First-principles data

## BaCaTi2O6 in No. 225
r²SCAN results
atomic volume: 12.1 Å^3/atom

## TaW4Mo3 in No. 65, -1% strain applied along the [010] axis
PET-OMat-S (machine-learned potential) results
atomic volume: 16.2 Å^3/atom

## Y2ScGaN4 in R-3m
r²SCAN results
atomic volume: 12.5 Å^3/atom

## WO3 in P4/nmm
PET-MAD-S 1.6 (machine-learned potential) results
atomic volume: 13.9 Å^3/atom
expt.: volume = 13.83 Å³/atom (diffraction)

## WMoN2 in No. 164, (0001) plane strained biaxially by +1.2%
PBE+rVV10L results
atomic volume: 10.3 Å^3/atom

## Ru2WVO8 in Cmmm
r²SCAN results
atomic volume: 10.4 Å^3/atom

## MnCoF4 in No. 65, +1.6% strain applied along the [100] axis
MACE-MPA-0 (machine-learned potential) results
atomic volume: 13.4 Å^3/atom

## chromite (FeCr2O4)
PET-OMat-S (machine-learned potential) results
atomic volume: 11.1 Å^3/atom
expt.: volume = 10.50 Å³/atom (diffraction)

## CdZnW2O8 in P2, +1.6% biaxial strain in the (100) plane
GGA-PBEsol results
atomic volume: 11.9 Å^3/atom

## AlB2-type TaB2 in P6/mmm
GGA-PBEsol results
atomic volume: 9.0 Å^3/atom
expt.: volume = 8.98 Å³/atom (diffraction)

## Si2GeSn in No. 115, (110) plane strained biaxially by +1%
GGA-PBEsol results
atomic volume: 24.4 Å^3/atom

## WMoB4 in P-3m1, P-3m1 order with 0% unlike pairs
MACE-MPA-0 (machine-learned potential) results
atomic volume: 9.3 Å^3/atom

## AgCuS in No. 62
GGA-PBE results
atomic volume: 18.6 Å^3/atom
expt.: AgCuS (Pmc21): volume = 17.63 Å³/atom (120 K, diffraction)

## PdGeO2 in No. 166, (0001) plane strained biaxially by +2.4%
MACE-MPA-0 (machine-learned potential) results
atomic volume: 12.8 Å^3/atom

## MnPtGa in No. 194
PET-OMat-S (machine-learned potential) results
atomic volume: 15.1 Å^3/atom
expt.: volume = 15.08 Å³/atom (diffraction)

## HfVH3 in No. 63
MACE-MPA-0 (machine-learned potential) results
atomic volume: 8.5 Å^3/atom

## ZrNbN2 in No. 123, (001) plane strained biaxially by +1.2%
MACE-MPA-0 (machine-learned potential) results
atomic volume: 11.8 Å^3/atom

## GeBiSbSe4 in I-4m2
DFT-LDA results
atomic volume: 25.9 Å^3/atom

## Bi2TeSe in No. 156, +1.5% strain applied along the [11-20] axis
GFN1-xTB (tight binding) results
atomic volume: 28.8 Å^3/atom

## RuPb2TaO6 in Fm-3m, -2% biaxial strain in the (111) plane
PET-OMat-S (machine-learned potential) results
atomic volume: 12.9 Å^3/atom

## GaAlAs2 in No. 8, +0.75% strain applied along the [100] axis
GFN1-xTB (tight binding) results
atomic volume: 22.9 Å^3/atom

## Tl2SbBi in No. 123, +2% strain applied along the [001] axis
PET-OMAD-S (machine-learned potential) results
atomic volume: 29.2 Å^3/atom

## Sr2Hg4TlIn in No. 166, -3.6% strain applied along the [0001] axis
GGA-PBE results
atomic volume: 28.4 Å^3/atom

## CdCrSi in C2
SevenNet-l3i5 (machine-learned potential) results
atomic volume: 17.5 Å^3/atom